crystal & symmetry & observed & method & result \\
\hline
rhombohedral CeN$_5$NbZr$_3$ & R3m & - & DFT-r2SCAN & net moment 0.00 μB per atom \\
orthorhombic K$_2$PtSb & Cmcm & - & r²SCAN+rVV10 & net moment 0.12 μB per atom \\
tetragonal LaSe$_4$Tl & P4/nbm & - & r²SCAN+rVV10 & theoretical least direct gap 1.56 eV \\
monoclinic Mn$_2$MoO$_4$ & C2/c & - & r²SCAN+U & largest atomic moment 4.13 μB; magnetisation 0.00 T; lead of parallel spins over the best other order -51 meV per magnetic atom \\
tetragonal Cl$_5$CrTl$_3$ & I4/mcm & - & DFT-PBE & largest atomic moment 3.18 μB; magnetisation 0.00 T; lead of parallel spins over the best other order -2 meV per magnetic atom \\
orthorhombic Ir$_2$NiTa & Ama2 & - & DFT-r2SCAN & energy of formation -0.58 eV per atom \\
cubic yttrium dodecaboride & Fm$\bar{3}$m & density = 3.444 g/cm³ (UB12 type) & DFT-r2SCAN & density 3.46 g/cm³; energy above competing phases -11 meV/atom; cohesive energy 6.30 eV/atom; states at Fermi level 0.07 per eV per atom \\
LaMgSnH & P-6m2 & - & DFT-PBE & net moment 0.00 μB per atom \\
monoclinic Na$_2$Se$_3$Zr & C2/m & volume = 23.81 Å³/atom (diffraction) & DFT-PBE & volume 24.5 Å³ per atom \\
tetragonal F$_8$PbZr & P422 & - & DFT-HSE06 & theoretical least direct gap 4.41 eV \\
tetragonal GaH$_8$Na & I$\bar{4}$ & - & DFT-r2SCAN & density 1.13 g/cm³; energy above competing phases 31 meV/atom; cohesive energy 2.33 eV/atom \\
trigonal As$_2$K$_2$S$_6$Sn & P$\bar{3}$ & - & DFT-r2SCAN & net moment 0.00 μB per atom \\
In2CrS4 & I41/amd & - & DFT-r2SCAN & largest atomic moment 3.33 μB; magnetisation 0.00 T; size of the spin polarisation at Fermi level 0.0 %; lead of parallel spins over the best other order -11 meV per magnetic atom \\
tetragonal CoF$_6$Ni$_2$ & P4$_2$/mnm & - & DFT-HSE06 & theoretical band gap 5.13 eV \\
hexagonal Mg$_3$Tm & P6$_3$/mmc & - & DFT-PBE & energy of formation -0.04 eV per atom \\
cubic Bi$_3$Ca$_3$Gd & P2$_1$3 & - & DFT-r2SCAN & theoretical band gap 0.72 eV \\